Simulation summary

Within GGA-PBEsol, a (100) slab of LaNiBN (P4/nmm) (7.4 Å thick layer) is found to have a surface energy of 1.75 J/m2. TaAu5 (P-62m) was studied in GGA-PBEsol (remark: without LO-TO splitting), where its top optical phonon equals 157 cm-1. Within MS-B86bl, CaRh2Si2 (I4/mmm) is found to have a density of states within about 0.4 eV of the Fermi level of 0.326 states/eV per atom. Within mBEEF, a two-dimensional structure of Re2SSeTe2 (P-1) (thickness of 3 layers) is found to have an ionization energy of 5.21 eV. Within HSE, a (10-10) slab of Y-Ni-Cu-Al compound Y3Ni2CuAl3 (P-62m) (6.0 Å thick layer) is found to have a density of states within about 0.2 eV of the Fermi level of 0.484 states/eV per atom. A (100) slab of Bi2O2Se (C2/c) (16.5 Å thick layer) was studied in HISS+SOC, where its calculated smallest direct gap equals 2.185 eV. Within PBEsol+DMFT, a (110) slab of magnesium cobalt arsenide MgCoAs (Pnma) (6.7 Å thick layer) is found to have a calculated band gap of 0.00 eV. A (110) slab of Ru-Co-Al compound Ru4CoAl5 (P4/mmm) (8.3 Å thick layer) was studied in MACE-MPA-0 (machine-learned potential), where its surface energy equals 2.22 J/m2. A neutral Lu vacancy (next to 2 S and 4 Se) in Lu4Se3S (Pm-3m) (32-atom cell, from the pure elements) was studied in r²SCAN, where its defect formation energy equals -0.46 eV. L10 CoPt (P4/mmm) was studied in LDA, where its density of states within about 0.4 eV of the Fermi level equals 1.312 states/eV per atom, its spin polarisation near the Fermi level equals -48.13 % and its largest spin moment on one atom equals 1.777 μB. As measured, it has an ordered moment of 1.7 μB (for Co, on a powder). Within r2SCAN-L, a neutral O interstitial in Cr2Ir (Fd-3m) (24-atom cell) is found to have a density of states within about 0.4 eV of the Fermi level of 0.777 states/eV per atom. Fe_Ru in CsCl-type TiRu (substitution level 1/16) was studied in r²SCAN, where its lattice constant a equals 3.060 Å, its mean distance from the doped site to its 8 nearest neighbours equals 2.626 Å and its change in volume per atom equals -0.657 %. Within r2SCAN+SOC, the hafnium ruthenium silicide HfRu2Si2 (I4/mmm) is found to have an energy of formation of -0.78 eV/atom. Within r²SCAN, the (001) surface of CaMg4Ag2 (P42/mnm) (11.3 Å film) is found to have a surface energy of 0.86 J/m2. A (010) slab of Ti-Ir compound TiIr5 (Cmmm) (11.6 Å thick layer) was studied in r²SCAN, where its surface energy equals 2.82 J/m2. Within MS0, a sheet of Sb3Se4 (R-3m) (2 layers) is found to have a density of states within about 0.2 eV of the Fermi level of 0.380 states/eV per atom. Ni_Pt (11-fold site) in platinum silicide Pt2Si (P-62m) (5.56% Ni doping) was studied in GGA-PBEsol, where its density of states within about 0.4 eV of the Fermi level equals 0.214 states/eV per atom. Within r²SCAN, the (110) surface of zinc-blende InP (F-43m) (14.5 Å film) is found to have a surface energy of 0.73 J/m2. In experiments on it, the surface energy is 0.86 J/m² ((110) face, fracture surface energy). AgGaP2SeS5 (P1) was studied in r2SCAN+D3(BJ), where its onset of strong absorption (10 per μm) equals 2.921 eV, its reflectance at 589 nm equals 24.91 %, its refractive index at 589 nm equals 2.977, its extinction coefficient at 589 nm equals 0.207, its refractive index at 193 nm equals 2.499 and its extinction coefficient at 193 nm equals 1.661. Within SG4, a (001)-cut slab of hafnium zirconium copper silicide HfZrCuSi4 (about 7 Å thick, orientation given in the ordered crystal's axes, with gold in place of the outermost copper) (remark: doubtful) is found to have a density of states within about 0.2 eV of the Fermi level of 0.562 states/eV per atom. Within SCAN+rVV10, Co substituting for Ir in CrFe4Ir (F-43m) (1 in 4) (remark: doubtful: it includes the strain energy of another functional's geometry) is found to have a substitution energy of 0.67 eV. Within PET-MAD-S 1.6 (machine-learned potential), the Ca-Mg-Cu compound CaMg2Cu2 (I4/mmm) is found to have a volume of 20.4 Å³/atom. Within WC, SnGeSeTe (R3m) (remark: doubtful: it includes the strain energy of another functional's geometry) is found to have an energy of formation of -0.25 eV/atom. Ge substituting for Si (next to 3 Co and 1 Ni) in Hf2CoNiSi2 (R3m) (1 in 8) was studied in GGA-PBEsol, where its substitution energy equals 0.19 eV. A (101) slab of Cr-Ni compound CrNi4 (I4/m) (8.7 Å thick layer) was studied in optB88-vdW, where its calculated band gap equals 0.00 eV. A (010) slab of Y-Rh-Ni compound Y3RhNi (P2_1/m) (7.9 Å thick layer) was studied in LDA, where its calculated band gap equals 0.00 eV. Within r²SCAN, the Al-Nb-W compound AlNb2W5 (Pm) is found to have a volume of 16.3 Å³/atom. Li_Ni in Rh-Ni-Al compound RhNi2Al3 (P4/mmm) (substitution level 1/8) was studied in r²SCAN, where its lattice constant a equals 2.913 Å, its lattice constant c equals 8.753 Å, its mean distance from the doped site to its 8 nearest neighbours equals 2.533 Å and its change in volume per atom equals 0.924 %. Within r²SCAN, Al_Pt in strontium cobalt platinum oxide Sr3CoPtO6 (R-3c) (substitution level 1/4) is found to have a net spin moment of the cell of 13 μB and a largest spin moment on one atom of 2.721 μB. Ba2Au3Zn4Ge (P-4m2) was studied in HSE, where its density of states within about 0.4 eV of the Fermi level equals 0.383 states/eV per atom. Within HSE, V_O× in LaOH (F-43m) (vs. pure elements, 24 atoms/cell) (remark: doubtful: it includes the strain energy of another functional's geometry) is found to have a defect formation energy of 6.58 eV. Within HSE, a (100) slab of Mn-Ni-Cu compound MnNiCu2 (I4/mmm) (7.0 Å thick layer) is found to have a density of states within about 0.2 eV of the Fermi level of 0.251 states/eV per atom, a spin polarisation near the Fermi level of -11.72 % and a largest spin moment on one atom of 4.277 μB.